Calculated properties

Q: What does r2SCAN+rVV10 give for B1 KBr?
A: The bulk modulus K is 18 GPa.
Measurements on it find a bulk modulus of 14.8 GPa.

Q: What does GGA-PBEsol give for β-Ge₃N₄ [P6₃/m, no. 176]?
A: The bulk modulus K is 187 GPa.
In the lab, it shows a bulk modulus of 218 GPa (β).

Q: What does HSE give for TlTaTeO₆ [P312, no. 149]?
A: The theoretical minimum vertical gap between the valence and conduction bands is 2.83 eV, the mass per unit volume is 6.57 g/cm^3 and the formation energy ΔEcp relative to the most competing phases is 69 meV per atom.

Task: estimate the r²SCAN result for Ba₂Sc₂O₅ [Pbam, no. 55].
Answer: largest eigenvalue of κ_lat (r2SCAN, phonon BTE, T = 300 K) 4.75 W/m-K

Task: estimate the r²SCAN result for a (10-10)-oriented NaBa₃O surface [P6₃/mmc, no. 194].
Answer: E_vac − EF 2.71 eV

Task: estimate the r²SCAN result for K₂HfTe₃ [C2/m, no. 12].
Answer: shear modulus of elasticity 16 GPa and Young's modulus E 41 GPa

Q: What does r²SCAN give for Zn₃BeTe₄ [P-43m, no. 215]?
A: The band gap temperature coefficient near 300 K at fixed lattice (r2SCAN phonons) is -0.345 meV/K.

Q: What does r²SCAN give for HgPb7 [Fm-3m]?
A: The mass per unit volume is 11.33 g/cm^3, the formation energy ΔEcp relative to the most competing phases is 11 meV per atom, the E_coh per atom is 2.51 eV per atom and the DOS at the Fermi level is 0.41 per eV per atom.

Q: What does Boltzmann equation in r2SCAN+rVV10, with Ga's mass set to 200 give for Pr₃GaTe₂ [C2/m, no. 12] (temperature: 300, mass of: Ga, mass: 200.0) (remark: without scattering by electrons; metallic, and in good metals electrons carry most of the heat; the lattice part leaves out scattering by electrons, so may be too high)?
A: The r2SCAN lattice thermal conductivity κ_lat in the b direction at room temperature from the Boltzmann transport equation with one element's mass altered is 7.77 W/m-K and the lattice thermal conductivity along the c axis at room temperature (BTE, r2SCAN, one element's mass modified) is 9.70 W/m-K.

Task: estimate the r²SCAN result for MgTi₄N₂ [Cmcm, no. 63].
Answer: atomic volume 13.0 Å³ per atom

Task: estimate the r2SCAN+rVV10 result for Ba3ZnO4 [R-3c].
Answer: atomic volume 18.4 Å³ per atom

Q: What does AMSET without the carriers' screening of phonons (r2SCAN's bands fitted to HSE06's, with spin-orbit coupling) give for Bi₂OS₂ [P4/nmm, no. 129]?
A: The relative contribution of polar optical phonons to electron scattering in the pure crystal at 600 K is 93 %, the ratio of the maximum n-type power factor along the best axis to the worst-axis power factor at the same carrier concentration (AMSET, 600 K) is 1000, the maximum n-type power factor along the best axis at 600 K (AMSET) is 25.8 μW/(cm K²), the electron conductivity σn at 600 K (10¹⁹ electrons/cm³, AMSET) is 91 S/cm and the electron drift mobility μ computed using AMSET at a carrier density of 10¹⁹ cm⁻³ and 600 K is 57 cm²/(V s).

Task: estimate the r2SCAN+rVV10 result for a (010)-oriented Na₂MgTe₂ surface [Ibam, no. 72].
Answer: VBM depth below vacuum 5.10 eV

Task: estimate the r2SCAN+rVV10 result for a (001)-oriented PON surface [I2₁2₁2₁, no. 24].
Answer: γ_surf 1.61 J m⁻²

Task: estimate the r²SCAN result for YNiC₂ [Amm2, no. 38].
Answer: ω_max(Γ) without LO-TO splitting 1362 cm⁻¹, wavenumber of the softest optical phonon 196 cm⁻¹ and in-phase vibration frequency of Y and its periodic replicas 147.9 cm⁻¹

Task: estimate the HSE result for AsPO5 [P41212].
Answer: theoretical bandgap energy 4.72 eV

Task: estimate the HSE result for InS [P63/mmc].
Answer: theoretical minimum vertical gap between the valence and conduction bands 1.63 eV
In experiments on InS (Pnnm), the smallest direct gap is 2.44 eV (single crystal, 300 K, optical measurements).

Q: What does TASK give for Lu2SnO5 [Cmcm]?
A: The theoretical TASK lowest direct band gap minus fundamental band gap is 0.14 eV.

Q: What does HSE give for double perovskite Sr₂YTaO₆?
A: The theoretical bandgap energy is 5.50 eV.
In experiments on it, the optical gap is 4.7 eV (at room temperature, from the onset of optical absorption).

Q: What does r2SCAN+rVV10 give for the (11-20) surface of MgCdSeS [P3m1]?
A: The γ_surf is 0.53 J m⁻².

Task: estimate the HSE result for In3GaO6 [R-3].
Answer: theoretical bandgap energy 3.03 eV

Task: estimate the r2SCAN, with independent particles result for Y2RhSi2 [C2/m].
Answer: 365 nm k value of the film 2.14 and 365 nm refractive index (RI) of the film 2.64

Task: estimate the r2SCAN+U+rVV10 result for AlVSe₂O₈ [P2₁/c, no. 14].
Answer: bulk modulus K 48 GPa

Q: What does r2SCAN+rVV10 give for Ti₂NbBi [P4/mmm, no. 123]?
A: The formation energy from the elements is -0.19 eV per atom.